With DFT-PBEsol, we obtain for Ru2Rh (space group R32) a c-axis resistivity–mean free path product of 5.814 10⁻¹⁶ Ω m². With TPSS, we obtain for YPt$_2$Al$_3$ (space group P6/mmm) a near-Fermi-level density of states (DOS, window half-width ≈ 0.2 eV) of 0.409 states/eV per atom. Calculations on Li$_2$O (space group Fm$\bar{3}$m) (+3% [111] uniaxial strain) with DFT-PBEsol yield a calculated lowest direct band-gap energy E$_{dir}$ of 5.145 eV. With TPSS, we obtain for Ag$_2$TiSe$_3$ (space group Imm2) (remark: doubtful) a directionally averaged hole effective mass (harmonic mean) of 0.679 m_0. Calculations on chalcopyrite AgGaS$_2$ (space group I$\bar{4}$2d) with N12 yield a volume of 21.0 Å^3/atom. In the lab, it shows a volume of 21.15 Å³/atom (diffraction). With DFT-PBEsol, we obtain for SrLaGa$_4$ (space group I$\bar{4}$m2) a single-crystal elastic constant C33 of 139.4 GPa, a single-crystal elastic constant C44 of 46.38 GPa, a Drude plasma energy ħω_p averaged over directions of 3.435 eV, a basal-plane Drude plasma energy ħω_p of 3.571 eV, a Drude plasma energy ħω_p along the c axis of 3.144 eV and a ρ$_{0λ}$ averaged over transport directions of 16.91 10⁻¹⁶ Ω m². Calculations on Hf$_3$FeRh$_2$ (space group P4/mmm) with DFT-HSE06 (remark: doubtful: the cell isn't fully relaxed) yield a ΔH$_f$ of -0.70 eV/atom. With CHGNet 0.3.0 (machine-learned potential), we obtain for ilmenite MgTiO$_3$ (-3.6% [1$\bar{1}$00] uniaxial strain) a volume of 10.4 Å^3/atom. Experimentally, unstrained MgTiO3 (R-3) has a volume of 10.25 Å³/atom (diffraction). With RS-DDH, we obtain for MgAcSiBr (space group R$\bar{3}$m) (keeping the MgAcGeBr lattice) a calculated electronic band gap of 1.60 eV. With DFT-r2SCAN, we obtain for Gd3RhZn2 (space group P4/mmm) a magnetic moment per atom of 3.68 μ_B/atom. Calculations on PdAl (space group P2$_1$3) (biaxial ε$_∥$ = +2%, (001) plane) with HSEsol yield a calculated electronic band gap of 0.00 eV. With MACE-MPA-0 (machine-learned potential), we obtain for γ′-Fe$_4$N (space group Pm$\bar{3}$m) a volume of 10.8 Å^3/atom. When Fe4N (P-43m) is measured, the volume is 10.89 Å³/atom (diffraction). Calculations on RuCo$_2$NiSi$_8$ (space group P4/mmm) (biaxial ε$_∥$ = +3%, (001) plane) with GFN1-xTB (tight binding) yield an E(ε) − E(0) of 4.134 meV atom⁻¹ and an average of the two in-plane principal stresses (tension taken as positive) of 1.450 GPa. Calculations on Au$_2$AgCuIn$_2$ (space group C2) with DFT (LDA) (remark: doubtful: it includes the strain energy of another functional's geometry) yield a ΔH$_f$ of -0.09 eV/atom. Calculations on TaIr$_2$Cu (space group I4/mmm) (biaxial ε$_∥$ = -1.6%, (001) plane) with PET-MAD-S 1.6 (machine-learned potential) (remark: without LO-TO splitting) yield a highest-frequency Γ mode without LO–TO splitting of 185 cm-1. With DFT-r2SCAN, we obtain for Hf3B4 (space group Immm) a volume of 11.6 Å^3/atom. With rVV10, we obtain for SnTi2S6 (space group C2/m) (on the lattice of SnTi2Se6) a lowest zone-center optical phonon frequency (negative if imaginary) of -34.67 cm-1. Calculations on tetragonal ZrO$_2$ with HSE12 yield a calculated electronic band gap of 6.22 eV. Measurements on it find a band gap of 5.8 eV (tetragonal). With DFT-PBEsol, we obtain for chalcopyrite AgAlS$_2$ a maximum zone-centre vibrational frequency of the computational cell of 434.8 cm-1. With DFT-HSE06, we obtain for Li$_2$Na$_2$HfTe$_4$ (space group C222) a calculated electronic band gap of 3.37 eV. With DFT-r2SCAN, we obtain for ZnAl$_2$SnN$_4$ (space group I$\bar{4}$) a directionally averaged hole effective mass (harmonic mean) of 0.605 m_0. Calculations on LaSeO$_3$Cl (space group P2$_1$/m) with DFT-r2SCAN (remark: doubtful: two programs disagree under PBEsol) yield an effective mass of electrons of 2.68 m_0. With DFT-HSE06, we obtain for SrB$_2$PtO$_6$ (space group R$\bar{3}$) (external pressure of 2 GPa) a calculated lowest direct band-gap energy E$_{dir}$ of 4.269 eV. With DFT-PBEsol, we obtain for Pt$_2$SSe (space group P$\bar{4}$m2) (-3% [110] uniaxial strain) (remark: without LO-TO splitting) a highest-frequency Γ mode without LO–TO splitting of 433 cm-1.